crystal, symmetry, case, expt., theory, remark, result
ordered In₀.₅Ga₀.₅P₀.₃₇₅As₀.₆₂₅, P3m1, -, -, MACE-MPA-0 (machine-learned potential), without LO-TO splitting, highest optical phonon frequency at Γ 337 1/cm
Bi₂SSeTe, -, "2D slab, -0.75% biaxial strain in its plane", -, GGA-PBEsol, doubtful, ionisation energy 5.8 eV
InN, -, -, "C12 = 104 GPa (298 K); InN (P63mc): C11 = 225 GPa (film, grazing-incidence inelastic x-ray scattering), C13 = 108 GPa (film, grazing-incidence inelastic x-ray scattering), C33 = 265 GPa (film, grazing-incidence inelastic x-ray scattering)", LDA, doubtful, G_VRH 54.79 GPa; VRH Young's modulus 146.1 GPa; C11 225.6 GPa; C12 118.3 GPa; C13 96.63 GPa; C33 238.0 GPa
BiP₆, C2/m, -, -, LDA, -, atomic volume 18 Å^3/atom
GeSi3C4, Cm, -, -, PET-MAD-S 1.6 (machine-learned potential), -, heat of formation -0.1 eV per atom
ZrSnSSe3, -, sheet, -, GGA-PBEsol, -, theoretical band-gap energy 0.0 eV
ordered TiS₀.₅Se₁.₅, -, "2D slab, on the lattice of Sn2SSe3", -, LDA, -, theoretical minimum direct energy gap 0.658 eV
SrSnZr2O6, Pmm2, -, -, GGA-PBEsol, -, electron effective mass m* 0.79 m0